Computed values

Ti2VMoN4 in Cm (under biaxial strain of +2.4% in the (010) plane) was studied in PBE, where its volume equals 10 Å³ per atom.
TaNbCN in P3m1 was studied in r2SCAN, where its volume equals 11 Å³ per atom.
ZnSiS3 in Cc (+3% uniaxial strain parallel to [001]) was studied in SevenNet-l3i5 (machine-learned potential), where its volume equals 22 Å³ per atom.
Within PBEsol, Y3Sc2InN6 in P2/m is found to have a volume of 13 Å³ per atom.
MoCo2Al in Fm-3m was studied in LDA, where its volume equals 12 Å³ per atom.
Within MACE-MPA-0+D3(BJ) (machine-learned potential), MgCdZn3Se5 in R3m is found to have a volume of 25 Å³ per atom.
Within rev-vdW-DF2, ReCl6 in R-3 (-2% uniaxial strain parallel to [0001]) is found to have a volume of 23 Å³ per atom.
ZrCo6Ge3Si3 in P-6m2 was studied in PET-OMat-S (machine-learned potential), where its volume equals 13 Å³ per atom.
Within r2SCAN, Ta3Nb3V2N8 in P3m1 (-3% uniaxial strain parallel to [11-20]) is found to have a volume of 10 Å³ per atom.
MgCdZn2S4 in P3m1 (P3m1 ordered phase, 30% dissimilar pairs) was studied in PBEsol, where its volume equals 21 Å³ per atom.
Within MACE-MPA-0 (machine-learned potential), FeCo2Ni4Au in Pmm2 is found to have a volume of 12 Å³ per atom.
InGa4P3As2 in R3m was studied in PBEsol, where its volume equals 22 Å³ per atom.
Within PET-OMAD-S (machine-learned potential), BiSn in Fm-3m (+1% uniaxial strain parallel to [110]) is found to have a volume of 31 Å³ per atom.
In experiments on unstrained SiC (R3m), the volume is 10.33 Å³/atom (diffraction). Within PBE, 4H-SiC (under biaxial strain of +0.5% in the (0001) plane) is found to have a volume of 11 Å³ per atom.
TaNb5As2P4 in Imm2 (under biaxial strain of +1% in the (001) plane) was studied in PBEsol, where its volume equals 16 Å³ per atom.
NiAs-type BaO in P63/mmc (-1.6% uniaxial strain parallel to [1-100]) was studied in PBEsol, where its volume equals 20 Å³ per atom.
Experimentally, unstrained VB2 (P6/mmm) has a volume of 7.93 Å³/atom (295 K, diffraction). Within PET-OMat-S (machine-learned potential), AlB2-type VB2 in P6/mmm (+0.8% uniaxial strain parallel to [1-100]) is found to have a volume of 8 Å³ per atom.
Within PBE, Cu2Al2SbPCl2 in C2 (+1.6% biaxial strain in the (100) plane) is found to have a volume of 26 Å³ per atom.
In experiments on TiPd3 (Pm-3m), the volume is 13.94 Å³/atom (diffraction). L12 TiPd3 was studied in PBEsol, where its volume equals 14 Å³ per atom.
Within r2SCAN, NaBiHf2O6 in P4mm is found to have a volume of 14 Å³ per atom.
HfWGa6 in C2/m was studied in PBE, where its volume equals 16 Å³ per atom.
LaIrIn5 in P4/mmm (-0.8% biaxial strain in the (001) plane) was studied in PBE, where its volume equals 25 Å³ per atom.
Within PBEsol, Mg2Pd in P6222 is found to have a volume of 19 Å³ per atom.
In2AlGaAs4 in P3m1 (at p = 1.5 GPa) was studied in MACE-MPA-0 (machine-learned potential), where its volume equals 26 Å³ per atom.
BaPbHf2O6 in Pmm2 (+1.6% uniaxial strain parallel to [001]) was studied in PBE, where its volume equals 15 Å³ per atom.
Within SevenNet-l3i5 (machine-learned potential), Ge2STe in P4/mmm is found to have a volume of 24 Å³ per atom.
Cd2C in Fm-3m was studied in MACE-MPA-0 (machine-learned potential), where its volume equals 17 Å³ per atom.
Al7P4As3 in R3m was studied in GFN1-xTB (tight binding), where its volume equals 21 Å³ per atom.
TiSiC2 in R3m (-0.8% uniaxial strain parallel to [11-20]) was studied in PBEsol, where its volume equals 12 Å³ per atom.
In2PAs in R3m was studied in vdW-DF-cx, where its volume equals 27 Å³ per atom.
Within PBE, rock-salt HfB is found to have a volume of 14 Å³ per atom.
Ta2Ru3Ni3 in Pmmm was studied in PBE+rVV10L, where its volume equals 13 Å³ per atom.